{"compound": "LiBa₂AgH₆", "space_group": "No. 123", "method": "r²SCAN", "calculated energy gap [eV]": 0.7}
{"compound": "CuTh₃PO₅", "space_group": "No. 156", "method": "r²SCAN", "calculated energy gap [eV]": 0.8}
{"compound": "CsRb₂I₆Br", "space_group": "No. 8", "method": "HSE", "calculated energy gap [eV]": 2.5}
{"compound": "Sr4PbO5", "space_group": "I4/m", "method": "HSE", "calculated energy gap [eV]": 3.5}
{"compound": "GeSi2O6", "space_group": "C2", "method": "HSE", "calculated energy gap [eV]": 6.8}
{"compound": "costibite CoSbS", "space_group": "Pmn21", "method": "HSE", "calculated energy gap [eV]": 0.6, "lab value": "CoSbS (Pbca): band gap = 0.62 eV (single crystal, 10 K, absorption edge in optical conductivity)"}
{"compound": "KLi₂NbS₄", "space_group": "No. 121", "method": "GW (G₀W₀@r2SCAN)", "calculated energy gap [eV]": 3.8}
{"compound": "BaZn₃V₂O₈(OH)₂", "space_group": "No. 166", "method": "HSE", "calculated energy gap [eV]": 4.7}
{"compound": "Rb₂S₃", "space_group": "No. 36", "method": "HSE", "calculated energy gap [eV]": 2.4}
{"compound": "RbCuF₆", "space_group": "No. 148", "method": "HSE", "calculated energy gap [eV]": 2.9}
{"compound": "KAsP2O8", "space_group": "P-3", "method": "HSE", "calculated energy gap [eV]": 5.4}
{"compound": "NdInS₂", "space_group": "No. 227", "method": "HSE", "remark": "4f levels left out", "calculated energy gap [eV]": 1.2}
{"compound": "Na₅AlS₄", "space_group": "No. 111", "method": "HSE", "calculated energy gap [eV]": 3.6}
{"compound": "Cs₃InP₂", "space_group": "No. 12", "method": "HSE", "calculated energy gap [eV]": 1.4}
{"compound": "GaPN₂", "space_group": "No. 4", "method": "HSE", "calculated energy gap [eV]": 2.9}
{"compound": "Cs2NaPtH5", "space_group": "P4/mmm", "method": "HSE", "calculated energy gap [eV]": 2.6}